rhombohedral Ni9Ti2Zr in R-3m, (0001) surface plane, 18.7 Å slab; HSE12s (remark: doubtful: it includes the strain energy of another functional's geometry); E_surf: 2.3 J/m^2
cubic BaNbO3, Re_Nb, on 1 of 8 sublattice sites; hybrid DFT (HSE06); substitution energy: 3.5 eV
monoclinic BiRuSb in P21/c, (110) surface plane, 8.7 Å slab; MACE-MPA-0 (machine-learned potential); E_surf: 1.0 J/m^2
triclinic C3Nb2Ru2 in P-1; DFT (r2SCAN); near-Fermi-level density of states (DOS, window half-width ≈ 0.4 eV): 0.382 states/eV per atom
TiGaF5 in C2/c, La substituting for Ti, 1 in 4; DFT (PBEsol); maximum site-projected spin moment: 0.350 μ_B
tetragonal Al2Ga2La in I4/mmm, Lu_La, on 1 of 9 sublattice sites; DFT (r2SCAN); length of lattice vector a: 4.262 Å; c-axis length: 11.05 Å; ⟨d_NN⟩ (dopant site, 16-fold coordination): 3.353 Å; volume change per atom: -1.030 %
monoclinic AlNO8SiY4 in P21/c; revPBE0; calculated width of the largest electronic gap close to E_F: 6.124 eV; calculated energy of the lowest unoccupied state relative to the highest occupied state: 6.124 eV; vs experiment: band gap = 4.56 eV (powder, 295 K, diffuse reflectance)
tetragonal Ga3Ir2Pd in P4/mmm, (101) surface plane, 5.6 Å slab; r2SCAN+SOC; near-Fermi-level density of states (DOS, window half-width ≈ 0.2 eV): 0.445 states/eV per atom
monoclinic B4Ta3V in Cm; PET-MAD-S 1.6 (machine-learned potential); Voigt–Reuss–Hill shear modulus: 204.3 GPa; Young's modulus (Voigt–Reuss–Hill average): 482.0 GPa; highest phonon frequency at q = 0 for the cell used in the calculation: 679.6 cm^-1; E_mix (ref. TaB and VB, both Cmcm): 30.16 meV/atom; ν (Hill average): 0.180; longitudinal wave velocity of the polycrystalline aggregate: 6.517 km/s
pyrite-type F2Fe; hybrid DFT (HSE06); calculated width of the largest electronic gap close to E_F: 3.315 eV; calculated energy of the lowest unoccupied state relative to the highest occupied state: 3.315 eV; maximum site-projected spin moment: 3.754 μ_B; vs experiment: F2Fe (P42/mnm): ordered moment = 4 μB (for Fe, 23 K)
tetragonal PtSrZn in P4/nmm, (100) surface plane, 8.7 Å slab; DFT (r2SCAN); E_surf: 0.9 J/m^2
hexagonal RhRu5 in P-6m2, (11-20) surface plane, 4.0 Å slab; DFT (r2SCAN); near-Fermi-level density of states (DOS, window half-width ≈ 0.2 eV): 1.522 states/eV per atom
orthorhombic CaO5V2 in Pmmn; r2SCAN+rVV10; maximum site-projected spin moment: 0.767 μ_B
CuPtBiS3 in P212121, (001) surface, 6.2 Å film; DFT (r2SCAN); EA: 4.4 eV
tetragonal Bi3CsMg4 in P4/mmm, V_Bi (q = 0) (4-fold site), cell size N_atoms = 32; HISS (remark: doubtful: the run may have ended in a false, metastable or unconverged electronic or spin state); maximum site-projected spin moment: 0.023 μ_B
tetragonal ordered In0.8Ga0.2As in I-4, (100) surface plane, 14.2 Å slab; DFT (LDA); ionization energy: 4.7 eV
monoclinic GaIn2Se2Te in Cm, two-dimensional structure, 1-layer; HSE06+D3; calculated minimum vertical band gap: 2.221 eV
hexagonal N5Nb2Ta2V in P-6m2, neutral antisite vanadium on the tantalum sublattice, cell size N_atoms = 40; DFT (PBEsol); near-Fermi-level density of states (DOS, window half-width ≈ 0.4 eV): 0.164 states/eV per atom
Fe2Si in P-3m1, Os substituting for Fe (next to 8 Fe), 1 in 24; hybrid DFT (HSE06) (remark: doubtful: it includes the strain energy of another functional's geometry); substitution energy: -1.1 eV
tetragonal ScZn4Zr5 in P4/mmm; r2SCAN+D3(BJ); near-Fermi-level density of states (DOS, window half-width ≈ 0.4 eV): 0.720 states/eV per atom
tetragonal AuRu2Ti3 in P4/mmm; DFT (r2SCAN); ΔH_f: -0.7 eV per atom
rhombohedral Ba2BiO6Ta, Pd_Ta, on 1 of 4 sublattice sites; hybrid DFT (HSE06); calculated energy of the lowest unoccupied state relative to the highest occupied state: 0.000 eV
Ga8Te3Se5, As substituting for Se (site 1 of 5) in a sheet, 6.67% As; DFT (PBEsol); net spin magnetization integrated over the cell: 1 μ_B; maximum site-projected spin moment: 0.197 μ_B
wurtzite CdSe in P63mc, Si substituting for Se, 1 in 18; DFT (r2SCAN); substitution energy: 4.3 eV